V2CuSi in P4/mmm by DFT-LDA → cell volume per atom 11.9 Å^3/atom
BaCuAlSi2 in I-4m2 by HSE06 hybrid DFT → cell volume per atom 19.8 Å^3/atom
cubic V<sub>4</sub>NbTi in F-43m by HSE12s → cell volume per atom 14.5 Å^3/atom
rhombohedral Sb2Te3 in R-3m by DFT-LDA → cell volume per atom 31.5 Å^3/atom [lab value: volume 31.24 Å³/atom (diffraction)]
TiNbWAg in Pmmm by rev-vdW-DF2 → cell volume per atom 16.8 Å^3/atom
monoclinic Cu<sub>10</sub>PtCo in C2/m by EAM (force field) → cell volume per atom 11.6 Å^3/atom
rock-salt NaF in Fm-3m, +1.5% biaxial strain in the (111) plane by PBEsol+D3 → cell volume per atom 12.4 Å^3/atom [lab value: unstrained NaF (Fm-3m): volume 12.49 Å³/atom (341 K, diffraction)]
PbTi2SnO6 in Amm2, +3.6% biaxial strain in the (001) plane by DFT (PBEsol) → cell volume per atom 12.7 Å^3/atom
rhombohedral Pb<sub>3</sub>SnSSe<sub>3</sub> in R3m by MS0 → cell volume per atom 28.0 Å^3/atom
hexagonal Cu<sub>4</sub>Zr<sub>3</sub>Si<sub>2</sub> in P-62m by r2SCAN+D3(BJ) → cell volume per atom 15.1 Å^3/atom [lab value: volume 15.55 Å³/atom (diffraction)]
orthorhombic TiHf<sub>2</sub>Sc<sub>6</sub>Mg<sub>3</sub> in Cmmm by HISS+SOC → cell volume per atom 23.2 Å^3/atom
rhombohedral Y<sub>3</sub>Ge<sub>2</sub> in R-3m by r2SCAN+D3(BJ) → cell volume per atom 29.8 Å^3/atom
TiPd2 in I4/mmm, -1% uniaxial strain along [001] by HSE06 hybrid DFT → cell volume per atom 15.1 Å^3/atom
orthorhombic InPt<sub>2</sub>Mg in Pmm2 by PET-OMat-S (machine-learned potential) → cell volume per atom 17.2 Å^3/atom
monoclinic Ga<sub>3</sub>InNAs<sub>3</sub> in Pm, +2% biaxial strain in the (010) plane by HSE06 hybrid DFT → cell volume per atom 21.3 Å^3/atom
trigonal Al<sub>2</sub>PbSi<sub>2</sub>O<sub>8</sub> in P-3 by MS0 → cell volume per atom 13.9 Å^3/atom
TaO in R-3m by SOGGA → cell volume per atom 10.8 Å^3/atom [lab value: TaO (Fm-3m): volume 10.81 Å³/atom (diffraction)]
cubic Si<sub>3</sub>P<sub>4</sub> in Fd-3m by MS1 → cell volume per atom 16.9 Å^3/atom
rhombohedral Bi<sub>2</sub>Cu<sub>4</sub>Ca in R-3m by HSE06 hybrid DFT → cell volume per atom 20.0 Å^3/atom
monoclinic AgGeSeS<sub>2</sub> in C2/m, +1.5% biaxial strain in the (001) plane by r2SCAN+D3(BJ) → cell volume per atom 23.3 Å^3/atom
cubic AuScCa<sub>2</sub>O<sub>6</sub> in Fm-3m by Hartree-Fock → cell volume per atom 12.6 Å^3/atom
Ag2GaAlO4 in I-4 by HSE06 hybrid DFT → cell volume per atom 13.2 Å^3/atom
MgCu2GeSe3Te in Cm by r2SCAN meta-GGA → cell volume per atom 24.0 Å^3/atom
KNaLiVTe4 in I-4 by r2SCAN meta-GGA → cell volume per atom 34.6 Å^3/atom